At the DFT-PBE level, tetragonal TiBe₁₂ shows a net magnetization of 0.00 Bohr magnetons per atom.
According to DFT (r2SCAN), scheelite-type ZrGeO₄ has a formation enthalpy of -2.80 eV per atom.
According to HSEsol, Gd₄GaSbS₉ (space group Aea2, No. 41) has a V/N of 21.8 Å³/atom. Measurements on it find a volume of 22.16 Å³/atom (293 K, diffraction).
According to DFT-PBE, K₂Sn₂S₅ (space group C2/c, No. 15) has a formation enthalpy of -0.77 eV per atom.